First-principles data

Ag2 Bi1 Cs4 P1 in Amm2, orthorhombic; HISS; calculated widest gap near the Fermi level: 1.718 eV; calculated gap between filled and empty levels: 1.718 eV
Zn3V2O8 in Cmce, As substituting for O (4-fold site), 1 in 16; r2SCAN meta-GGA; calculated widest gap near the Fermi level: 1.028 eV; calculated gap between filled and empty levels: 0.130 eV; vs observed: undoped Zn3V2O8 (Cmce): band gap 2.96 eV (powder, UV-vis absorption edge with integrating sphere)
tetragonal PbO, substitutional iridium impurity at the lead site, 1 out of 16; DFT-LDA (remark: doubtful); calculated widest gap near the Fermi level: 0.435 eV; vs observed: undoped PbO (tetragonal, P4/nmm): band gap 1.9 eV (indirect)
alpha-Si3N4, substitutional zinc impurity at the silicon site (site 1 of 2), 1 out of 12; DFT (PBEsol) (remark: doubtful: the moment doesn't fit the electron count, so bands are partly filled on this k-mesh); calculated widest gap near the Fermi level: 4.197 eV; calculated gap between filled and empty levels: 0.000 eV; vs observed: undoped Si3N4 (P31c): optical gap 5.6 eV (powder, diffuse reflectance edge)
B4PAs2Sb in Pmm2, Si substituting for P, 1 in 8; r2SCAN+D3(BJ); calculated widest gap near the Fermi level: 0.793 eV; calculated gap between filled and empty levels: 0.000 eV
Ba3W2O9 in R-3c, Al substituting for W, 1 in 4; r2SCAN meta-GGA; calculated widest gap near the Fermi level: 2.581 eV; calculated gap between filled and empty levels: 1.077 eV
ordered In0.75Ga0.25Se in P-6m2, hexagonal, substitutional sulfur impurity at the selenium site (site 1 of 4), 1 out of 24; DSH; calculated widest gap near the Fermi level: 1.624 eV; calculated gap between filled and empty levels: 1.624 eV
Mo5Se8Te2, sheet; r2SCAN meta-GGA; calculated widest gap near the Fermi level: 1.584 eV; calculated gap between filled and empty levels: 1.584 eV
wurtzite MgTe in P63mc, hexagonal, substitutional phosphorus impurity at the magnesium site, 1 out of 24; WC (remark: doubtful); calculated widest gap near the Fermi level: 0.596 eV; vs observed: undoped MgTe (β, wurtzite, P63mc): band gap 3.49 eV (direct)
Mg2TiSiN4 in Pmn21, P substituting for N (site 1 of 3), 1 in 16; AM05; calculated widest gap near the Fermi level: 1.556 eV; calculated gap between filled and empty levels: 1.556 eV
Al1 In2 N7 Sc4 in Cm, monoclinic; DSH; calculated widest gap near the Fermi level: 2.637 eV; calculated gap between filled and empty levels: 2.637 eV
MgAg2TiS4 in I-4, P substituting for S, 1 in 16; HISS (remark: doubtful); calculated widest gap near the Fermi level: 1.315 eV
ordered Mg0.25Cd0.25Zn0.5O in I-4, tetragonal, substitutional arsenic impurity at the oxygen site, 1 out of 16; r2SCAN meta-GGA (remark: doubtful); calculated widest gap near the Fermi level: 0.286 eV
BaCdP2O7 in P-1, F substituting for O (site 2 of 7), 1 in 28; DFT (PBEsol); calculated widest gap near the Fermi level: 2.656 eV; calculated gap between filled and empty levels: 0.068 eV
CuAlCl4 in I-4, Ti substituting for Al, 1 in 5; r2SCAN0 (remark: doubtful); calculated widest gap near the Fermi level: 3.664 eV; vs observed: undoped CuAlCl4 (P-42c): optical gap 4.39 eV (powder, diffuse reflectance)
Ge2 Si1 in Cm, monoclinic; HSE06 hybrid DFT; calculated widest gap near the Fermi level: 0.807 eV; calculated gap between filled and empty levels: 0.807 eV